Computed values

| Formula | Space group | Case | Method | Remark | Cell volume per atom [Å^3/atom] | expt. |
|---|---|---|---|---|---|---|
| monoclinic TaNb$_{2}$CO$_{2}$ | No. 8 | - | GGA-PBE | - | 11.4 | - |
| trigonal HfVSe$_{4}$ | No. 164 | - | PBE+D3(BJ) | - | 21.5 | - |
| monoclinic GdAu$_{2}$Sb$_{2}$ | No. 11 | - | PBE+U | - | 25.2 | - |
| L10 PdZn | No. 123 | uniaxially strained by +1.6% along [001] | PET-MAD-S 1.6 (machine-learned potential) | - | 14.0 | unstrained PdZn (P4/mmm): volume 14.06 Å³/atom (diffraction) |
| orthorhombic AlB$_{5}$As$_{6}$ | No. 38 | - | PBE+D3 | - | 19.6 | - |
| orthorhombic ordered MoS$_{1.5}$Se$_{0.5}$ | No. 31 | - | PBE+D3(BJ) | - | 17.9 | - |
| SnHfO4 | Cmmm | - | GGA-PBEsol | doubtful | 12.3 | - |
| cubic CaF$_{2}$ | No. 225 | - | WC | - | 13.4 | volume 13.59 Å³/atom (diffraction) |
| FeSi-type RuSi | P213 | +3% uniaxial strain along [111] | PET-OMat-S (machine-learned potential) | - | 13.5 | - |
| CoNi3Ge4 | R3 | - | MACE-MPA-0 (machine-learned potential) | - | 12.8 | - |
| trigonal ordered Ga$_{0.5}$Al$_{0.5}$P | No. 156 | uniaxially strained by -1.6% along [0001] | GGA-PBE | - | 20.6 | - |
| tetragonal Sn$_{2}$Ge$_{2}$Se$_{3}$Te | No. 123 | under an applied pressure of 1 GPa | r²SCAN | - | 25.6 | - |